{"compound": "AuBiH4 (gold bismuth hydride)", "space_group": "Cmmm", "system": "pressure: 1 GPa", "method": "DFT (LDA)", "density of states within about 0.2 eV of the Fermi level [states/eV per atom]": 0.243}
{"compound": "ScGaAl2O6 (scandium gallium aluminum oxide)", "space_group": "R32", "system": "R32-ordered, unlike-pair fraction 75%", "method": "SevenNet-l3i5 (machine-learned potential)", "shear modulus (Hill average) [GPa]": 96.69, "Young's modulus (Hill average) [GPa]": 251.1, "highest zone-centre vibration of the computed cell [cm⁻¹]": 713.7, "energy relative to the R3 order [meV/atom]": -0.601, "Poisson's ratio (Hill average)": 0.299, "longitudinal speed of sound in a polycrystal [km/s]": 8.693}
{"compound": "KNaGa2Te4", "space_group": "I422", "system": "+2% uniaxial strain along [110]", "method": "DFT-PBEsol", "volume [Å³/atom]": 29.7}
{"compound": "L12 GaPt3", "method": "DFT (r2SCAN)", "bulk modulus [GPa]": 240}
{"compound": "BiSbSeTe2", "system": "free-standing 2D crystal", "method": "DFT-PBEsol", "remark": "doubtful", "ionization potential [eV]": 5.22}
{"compound": "Zr4SSe5Te2", "space_group": "Pm", "method": "r2SCAN+rVV10", "density of states within about 0.4 eV of the Fermi level [states/eV per atom]": 0.343}
{"compound": "La2AgZnSb4 (lanthanum silver zinc antimonide)", "space_group": "P-4m2", "system": "-2% (001) biaxial strain", "method": "DFT (r2SCAN)", "density of states within about 0.2 eV of the Fermi level [states/eV per atom]": 0.194, "energy relative to the unstrained cell [meV/atom]": 7.728, "mean in-plane stress, positive in tension [GPa]": -2.373}
{"compound": "HgZn5Te6", "space_group": "Cm", "method": "DFT (LDA)", "hole mass (harmonic mean over directions) [m_e]": 0.164}
{"compound": "ordered Sn0.1Si0.9", "space_group": "I-4m2", "method": "GFN1-xTB (tight binding)", "bulk modulus [GPa]": 82}
{"compound": "CoNi2Si6", "space_group": "Immm", "system": "-1.5% uniaxial strain along [100]", "method": "DFT-PBEsol", "lattice constant a [Å]": 3.722, "lattice constant b [Å]": 5.394, "lattice constant c [Å]": 11.32, "density [g/cm³]": 5.037, "mean distance to the nearest neighbour [Å]": 2.298, "shortest distance from Co to its first shell of neighbours [Å]": 2.294}
{"compound": "ordered TiSi0.75Ge0.25", "space_group": "P2/m", "system": "+2% (100) biaxial strain", "method": "DFT-PBE", "volume [Å³/atom]": 15.3}
{"compound": "In2GaTl2Sb5 (indium gallium thallium antimonide)", "space_group": "Imm2", "method": "MACE-MPA-0 (machine-learned potential)", "lowest optical phonon at the zone centre (negative if imaginary) [cm⁻¹]": 29.16}
{"compound": "Ti-Cu-Sn compound TiCuSn", "space_group": "P6_3mc", "method": "DFT-PBEsol", "density [g/cm³]": 7.778, "mean distance to the nearest neighbour [Å]": 2.627, "lattice constant a [Å]": 4.356, "lattice constant c [Å]": 5.980, "mean distance from the Ti site to its 14 nearest neighbours [Å]": 2.937, "experiment": "a = 4.397, c = 6.017 Å (powder)"}
{"compound": "W4S3Se5", "space_group": "Cm", "system": "Cm order with 50% unlike pairs", "method": "r2SCAN+D3(BJ)", "formation energy [eV/atom]": -0.75}
{"compound": "Li2TaNbO6 (lithium tantalum niobium oxide)", "space_group": "C2", "system": "under uniaxial strain of +0.5% in the [001] direction", "method": "DFT-PBEsol", "electron effective mass [m_e]": 1.76}
{"compound": "3C-SiC", "method": "LAK", "calculated smallest direct gap [eV]": 5.535, "experiment": "smallest direct gap = 6.0 eV (cubic, 300 K)"}
{"compound": "CsCl-type LiCl", "method": "DFT-PBE", "energy relative to the rocksalt structure [meV/atom]": 282.6}
{"compound": "Ti-W compound TiW", "space_group": "P2_1/m", "system": "+1% (001) biaxial strain", "method": "PET-MAD-S 1.6 (machine-learned potential)", "lowest optical phonon at the zone centre (negative if imaginary) [cm⁻¹]": 128.8}
{"compound": "NaLiNb2O6", "space_group": "R3", "system": "-1.6% uniaxial strain along [0001]", "method": "DFT (r2SCAN)", "calculated band gap [eV]": 3.69}
{"compound": "PbCdI4 (lead cadmium iodide)", "space_group": "P3m1", "system": "+2.4% (0001) biaxial strain", "method": "PET-OMAD-S+D3(BJ) (machine-learned potential)", "energy relative to the unstrained cell [meV/atom]": 4.198, "mean in-plane stress, positive in tension [GPa]": 0.779}
{"compound": "antiperovskite AlTi3N", "method": "PET-MAD-S 1.6 (machine-learned potential)", "volume [Å³/atom]": 14.0}
{"compound": "PdNiGe2 (palladium nickel germanide)", "space_group": "Pmc2_1", "system": "at the lattice parameters of PdNiSi2", "method": "DFT-PBEsol", "density of states within about 0.2 eV of the Fermi level [states/eV per atom]": 0.256}
{"compound": "AlGa4As3Sb2", "space_group": "Cm", "method": "DFT-PBE", "shortest distance from Al to its first shell of neighbours [Å]": 2.496, "longest distance from Al to its first shell of neighbours [Å]": 2.683}
{"compound": "Y6InGaN8 (yttrium indium gallium nitride)", "space_group": "C2/m", "system": "under uniaxial strain of +0.8% in the [010] direction", "method": "DFT (LDA)", "hole mass (harmonic mean over directions) [m_e]": 0.662, "energy relative to the unstrained cell [meV/atom]": 0.575, "uniaxial stress, positive in tension [GPa]": 1.852}